Simulation summary

crystal & space group & theory & remark & result & observed \\
\hline
Ce6CO5 & C2/m & r2SCAN & - & average QTAIM charge of Ce 1.54 e; average QTAIM charge of C -2.02 e; average QTAIM charge of O -1.44 e & - \\
Pd4Ge & P-1 & r2SCAN & metallic, and in good metals electrons carry most of the heat & bulk/shear modulus ratio 4.54; longitudinal wave velocity 4.37 km/s; transverse wave speed c$_{T}$ 1.81 km/s; Debye sound velocity v$_{D}$ 2.04 km/s; T$_{Debye}$ 247 K; minimal lattice thermal conductivity (k$_{min}$) 0.73 W/(m K) & - \\
IrRhCuS$_{4}$ & Imma & r2SCAN & - & unscreened free-carrier plasma energy ħω_p 2.05 eV; lowest of the three principal unscreened plasma energies 1.89 eV; lowest bulk plasmon energy 21.69 eV; solar absorptance at zero transmittance 63 %; visible light transmission (VLT) through a 10 nm film 35 %; bandwidth of hyperbolic dispersion 0.00 eV & - \\
YBO$_{2}$Se & Cmc2$_{1}$ & HSE06 & - & calculated lowest direct bandgap 3.85 eV; calculated E$_{g}$^SOC 3.23 eV & band gap = 3.45 eV (optical) \\
AgRb$_{2}$Sb & Cmcm & r2SCAN+rVV10 & - & average Bader volume per Rb atom 31.3 Å3; average Bader volume per Ag atom 34.4 Å3; average Bader volume per Sb atom 50.3 Å3 & - \\
WK$_{2}$O$_{3}$S & C2/m & r2SCAN & elastically unstable & elastic modulus c$_{11}$ 48.6 GPa; elastic modulus c$_{12}$ 16.6 GPa; elastic modulus c$_{13}$ 19.0 GPa; elastic modulus c$_{22}$ 51.3 GPa; elastic modulus c$_{23}$ 11.9 GPa; elastic modulus c$_{33}$ 47.9 GPa & - \\
RuFe$_{2}$Sr$_{3}$O$_{9}$ & P4/mmm & r2SCAN+U & - & mean atomic volume 12.0 A^3/atom & - \\
LaY2Ga6 & P6/mmm & r2SCAN & - & reflectance at a wavelength of 450 nm 42 %; reflectance at a wavelength of 550 nm 46 %; reflectance at a wavelength of 633 nm 55 %; reflectance at a wavelength of 650 nm 55 % & - \\
HgBiN & P$\bar{1}$ & r2SCAN+rVV10 & - & N–N nearest-neighbor distance 1.10 Å; shortest Bi–Hg bond length 2.95 Å; Hg–Hg nearest-neighbor distance 3.02 Å & - \\
Pd$_{4}$YAs$_{2}$ & P4$_{2}$/mnm & r2SCAN & - & plasma energy 3.70 eV; root-mean-square Fermi velocity 4.42 ×10⁵ m/s; ρ$_{0}$ × λ 17.6 ×10⁻¹⁶ Ω m²; lowest free-carrier plasma energy 3.02 eV; largest principal plasma frequency 4.79 eV; resistivity × MFP along the best axis 11.0 ×10⁻¹⁶ Ω m² & - \\
In$_{2}$K$_{4}$Si$_{8}$O$_{21}$ & P2$_{1}$/c & r2SCAN & - & elastic modulus c$_{44}$ 42.1 GPa; elastic modulus c$_{55}$ 23.2 GPa; elastic modulus c$_{66}$ 35.4 GPa; elastic modulus c$_{15}$ 8.4 GPa; elastic modulus c$_{25}$ -1.0 GPa; elastic modulus c$_{35}$ 17.0 GPa & - \\
ZnAu$_{6}$Ag$_{5}$ & C2/m & r2SCAN & - & average Bader volume per Ag atom 16.3 Å3; average Bader volume per Au atom 18.6 Å3; average Bader volume per Zn atom 12.7 Å3 & - \\